Computed values

Ga2Fe6C (space group P4/mmm, tetragonal)
functional: DFT-r2SCAN
remark: without LO-TO splitting
highest zone-center phonon frequency: 650 cm⁻¹

CsCl-type KH
functional: DFT-PBEsol
volume: 18.5 Å³ per atom
measured: KH (Fm-3m): volume = 23.15 Å³/atom (diffraction)

Cs4CuAg3Po4 (space group I-42m)
functional: PET-MAD-S 1.6 (machine-learned potential)
remark: doubtful: the cell and its end members may not have kept one structure
energy of mixing from CsAgPo and CsCuPo in the P4/nmm structure: 6.444 meV/atom

Mn3Ge (space group I4/mmm, tetragonal)
functional: DFT-r2SCAN
remark: not the ground state; doubtful: it relaxed to a cell whose proportions differ from the given one's by over 8%
lowest optical phonon at the zone centre (negative if imaginary): 158.0 cm⁻¹

LuLiC2O6 (space group R-3, rhombohedral), +2.4% axial strain along [0001] at fixed cross-section
functional: DFT-r2SCAN
static dielectric constant: 11.5

Zr4Lu (space group I4/m, tetragonal)
functional: DFT-PBEsol
volume: 23.0 Å³ per atom

SnY2MgO6 (space group R-3, rhombohedral)
functional: SevenNet-0 (machine-learned potential)
bulk modulus: 101 GPa

CsRbH2I4 (space group I422)
functional: DFT-HSE06
calculated band gap: 4.73 eV